- GdVO4 (I41/amd): r²SCAN formation energy from the elements -3.25 eV atom⁻¹
- BaHfS3 (Cmcm): DFT-LDA (remark: doubtful: it includes the strain energy of another functional's geometry) formation energy from the elements -1.91 eV atom⁻¹
- Ba₈SbAs₃H₄ (I4mm, no. 107): GGA-PBEsol formation energy from the elements -0.91 eV atom⁻¹
- L12 YPd₃ (Pm3̄m, no. 221): DFT-LDA (remark: doubtful: it includes the strain energy of another functional's geometry) formation energy from the elements -0.87 eV atom⁻¹ [experiment: formation enthalpy = -316 kJ/mol, or -0.8188 eV/atom (direct synthesis calorimetry)]
- Ru₃GaAl₂ (Cmmm, no. 65): DFT-LDA (remark: doubtful: it includes the strain energy of another functional's geometry) formation energy from the elements -0.54 eV atom⁻¹
- Cd₅Pb₃Sn₂Se₄Te₆ (C2, no. 5): r²SCAN formation energy from the elements -0.45 eV atom⁻¹
- wolframite-type MgMoO₄: MS1 (remark: doubtful: it includes the strain energy of another functional's geometry) formation energy from the elements -2.37 eV atom⁻¹ [experiment: MgMoO4 (monoclinic, C2/m): formation enthalpy = -1400.4 kJ/mol (298 K)]
- Zr₄PtGa (P4/mcc, no. 124): GGA-PBEsol formation energy from the elements -0.62 eV atom⁻¹
- TiNi₂Si₂ (I4/mmm, no. 139): WC formation energy from the elements -0.68 eV atom⁻¹
- Ti₂CrCN₂ (I4mm, no. 107): PET-OMat-S (machine-learned potential) (remark: not the ground state) formation energy from the elements -1.06 eV atom⁻¹
- Sr₄Bi₂S (I4/mmm, no. 139): r²SCAN formation energy from the elements -1.44 eV atom⁻¹
- BeCd₃HgS₅ (P1, no. 1): r²SCAN formation energy from the elements -0.74 eV atom⁻¹
- Sc4BBrCl4 (C2/m): vdW-DF3-opt2 (remark: doubtful: it includes the strain energy of another functional's geometry) formation energy from the elements -1.80 eV atom⁻¹
- PdNb2Se3S3 (Cm): r²SCAN-L (remark: doubtful: it includes the strain energy of another functional's geometry) formation energy from the elements -0.86 eV atom⁻¹
- CaSn₂S₅ (Pmmn, no. 59), atomically thin sheet, thickness 1 layer: N12 (remark: doubtful: it includes the strain energy of another functional's geometry) formation energy from the elements -0.71 eV atom⁻¹
- In3GaAl4SbAs7 (Pm): MACE-MPA-0 (machine-learned potential) formation energy from the elements -0.30 eV atom⁻¹
- ordered In₀.₅Ga₀.₁Al₀.₄P₀.₆Sb₀.₄ (Cm, no. 8): r²SCAN formation energy from the elements -0.31 eV atom⁻¹
- FeTa₂S₆ (C2/m, no. 12), atomically thin sheet, thickness 1 layer: r²SCAN+rVV10 formation energy from the elements -0.95 eV atom⁻¹
- Fe₄Co₃ (R3̄m, no. 166): r²SCAN+rVV10 formation energy from the elements -0.19 eV atom⁻¹
- Cu₆Zn₅Al (Cmmm, no. 65): PET-MAD-S 1.6 (machine-learned potential) formation energy from the elements -0.15 eV atom⁻¹
- VNbO4 (P2/c): GGA-PBEsol formation energy from the elements -2.55 eV atom⁻¹
- LaNiGe (P6₃/mmc, no. 194): GGA-PBEsol formation energy from the elements -0.72 eV atom⁻¹
- VNi₂Al (Fm3̄m, no. 225): GGA-PBEsol formation energy from the elements -0.40 eV atom⁻¹
- GdScGe (I4/mmm, no. 139): HSE (remark: doubtful: it includes the strain energy of another functional's geometry) formation energy from the elements -0.84 eV atom⁻¹